- cubic LiCuS (F4̄3m, No. 216): r2SCAN high-frequency dielectric constant ε_∞ (r2SCAN) 6.46
- monoclinic silver thioantimonite (P2₁/c, No. 14): r2SCAN+rVV10 ΔE_f -0.21 eV/atom [measured: Ag3SbS3 (R3c): formation enthalpy = -141 kJ/mol (powder, 298 K, EMF with solid electrolyte)]
- iridium, (110) surface: r2SCAN γ_surf 3.10 J m⁻²
- orthorhombic Zr₂O₃S (Pcca, No. 54), temperature: 300: HSE06 HSE06-BTE average κ_lat at 300 K with no isotope scattering 4.26 W m⁻¹ K⁻¹, Γ_4ph/Γ_total of heat-carrying modes (300 K, BTE, HSE06) 7.1 %, phonon MFP at 50% of cumulative κ_L at 300 K from the HSE06 Boltzmann transport equation 5.4 nm
- orthorhombic AlSiCN (Pmn2₁, No. 31): Boltzmann equation in r2SCAN r2SCAN BTE coherent share of κ_lat at 300 K 0.66 %, κ_L,max/κ_L,min at 300 K (r2SCAN, BTE) 1.47, lattice thermal conductivity along the least conductive direction at 300 K (r2SCAN) 202.4 W m⁻¹ K⁻¹, r2SCAN Boltzmann-equation mean phonon linewidth relative to frequency at 300 K 0.17 %, orientation-averaged phonon thermal conductivity at 300 K from r²SCAN Boltzmann transport calculations 250.28 W m⁻¹ K⁻¹
- ScTiOs2 (Fm-3m), (311) surface: PBEsol work function φ 3.56 eV
- monoclinic ordered Na₂AlTa₀.₅Nb₀.₅O₅ (P2₁, No. 4): r2SCAN ΔE_f -2.79 eV/atom
- cubic Pb₂AlTaO₆ (Fm3̄m, No. 225): r2SCAN cell volume per atom 12.1 A^3/atom
- tetragonal BeInGaSnAs₄ (I4̄, No. 82), (211) surface: r2SCAN γ_surf 0.78 J m⁻²
- monoclinic CrFe₃Si₄ (P2₁, No. 4): r2SCAN (remark: the magnetic order is undecided) net spin moment 0.59 Bohr magnetons per atom
- trigonal ordered PbAs₀.₂₅P₀.₇₅ (P3̄, No. 147), temperature: 300: r2SCAN+rVV10 max. principal κ_L (300 K, BTE, r2SCAN) 1.37 W m⁻¹ K⁻¹, isotope-pure κ_ph at T = 300 K, averaged over directions (BTE, r2SCAN) 1.12 W m⁻¹ K⁻¹, four-phonon scattering rate of heat-carrying phonons normalized to their total rate at 300 K (Boltzmann equation, r2SCAN functional) 10.2 %, phonon MFP at 50% of cumulative κ_L at 300 K from the Boltzmann transport equation with r2SCAN 58.9 nm, lattice contribution to the thermal conductivity along a at 300 K (Boltzmann transport, r2SCAN functional) 1.37 W m⁻¹ K⁻¹, b-axis lattice thermal conductivity at 300 K from the Boltzmann transport equation with r2SCAN 1.37 W m⁻¹ K⁻¹
- SrCo(SO4)2 (R-3): PBEsol+U frequency of the highest optical mode at q = 0 neglecting LO–TO splitting 1142 cm^-1, frequency of the most intense IR-active mode 1070 cm^-1, strongest IR peak intensity normalized to the sum of all IR intensities 52 %, band strength A of the most intense infrared absorption 3739 km/mol per formula unit, total IR intensity per unit volume 51.29 km/mol per Å³
- trigonal ScAl₂C₂ (P3̄m1, No. 164): r2SCAN+D4 net spin moment 0.00 Bohr magnetons per atom
- monoclinic Ge₇P₁₆Se₇ (Pm, No. 6): r2SCAN+rVV10 crystal density 3.91 g cm⁻³, decomposition energy ΔE_d (compound minus competing phases) 35 meV atom⁻¹, E_coh per atom 3.55 eV/atom
- tetragonal Sn₄S₅ (I4/m, No. 87): r2SCAN+rVV10 smallest principal plasma frequency ħω_p 3.38 eV, intermediate principal plasma energy normalized to the largest 0.77, flat-surface solar absorptance 56 %, visible light transmission (VLT) at 10 nm film thickness 35 %, plasmonic quality factor −ε_1/ε_2 at 633 nm 0.00, R(633 nm) 32 %
- Co2AlGe2 (P3m1): r2SCAN+rVV10, harmonic lowest Γ-point optical phonon frequency (r2SCAN, negative if imaginary) 162 cm^-1, max. phonon frequency at q = 0 (r2SCAN, without NAC) 377 cm^-1, lowest phonon frequency at cell-doubling wave vectors from r2SCAN (negative values denote imaginary modes) 96 cm^-1, max. imag. phonon freq. (r2SCAN, listed as negative, 0 if none) 0 cm^-1, upper limit of the r2SCAN phonon spectrum 383 cm^-1, mean vibrational frequency from the r²SCAN functional 219 cm^-1
- tetragonal BeCP₂ (I4̄2d, No. 122): G0W0@r2SCAN calculated spin-orbit-corrected G0W0 minimum direct gap 2.34 eV, calculated difference between the direct and fundamental band gaps (G0W0+SOC) 0.20 eV
- rhombohedral nitrogen trifluoride (R3c, No. 161): r2SCAN+rVV10 net spin moment 0.00 Bohr magnetons per atom
- 2H-LiTaSe₂, temperature: 300, bands: hse06, carriers: holes, doping: 19: strained cells' levels (r2SCAN, without spin-orbit coupling) hole deformation potential 3.5 eV
- tetragonal Ni₃PdCd₂Ga₂ (P4/mmm, No. 123): PBEsol ΔE_f -0.33 eV/atom
- Hf3CoIr2Bi3 (Imm2), (010) surface, no spin: r2SCAN work function φ 4.01 eV
- monoclinic Tl₃LaS₃ (P2₁/m, No. 11), (100) surface: r2SCAN+rVV10 γ_surf 0.21 J m⁻²
- trigonal Pt₇Se₈ (P3̄m1, No. 164): rev-vdW-DF2 ΔE_f -0.30 eV/atom
- tetragonal RuOCl₄ (I4, No. 79): BSE on r2SCAN O K-edge XLD 8.64 Mb, BSE core-exciton binding energy of the first O K-edge peak 2.4 eV
- hexagonal AcBeSi (P6₃/mmc, No. 194), (112̄4) surface: r2SCAN work function φ 3.06 eV
- AlTe (R-3m): r2SCAN+rVV10 crystal density 4.08 g cm⁻³, decomposition energy ΔE_d (compound minus competing phases) 5 meV atom⁻¹, E_coh per atom 3.55 eV/atom
- triclinic Cs₃NiO₃ (P1̄, No. 2): r2SCAN+U shear modulus μ 8 GPa, Young's modulus 22 GPa
- tetragonal Li₅CaLaTe₂ (P4/nmm, No. 129), spin polarisation off: r2SCAN cell volume per atom 27.6 A^3/atom
- trigonal MnNi₂Al₃ (P3̄m1, No. 164): r2SCAN ΔE_f -0.50 eV/atom
- orthorhombic KNbWO₆ (Ima2, No. 46): r2SCAN+U crystal density 4.81 g cm⁻³, decomposition energy ΔE_d (compound minus competing phases) -8 meV atom⁻¹
- cubic Sc₂RuAl (Fm3̄m, No. 225), (311) surface: r2SCAN γ_surf 1.65 J m⁻²
- rhombohedral dysprosium orthogallate (R3m, No. 160): r2SCAN ΔE_f -2.96 eV/atom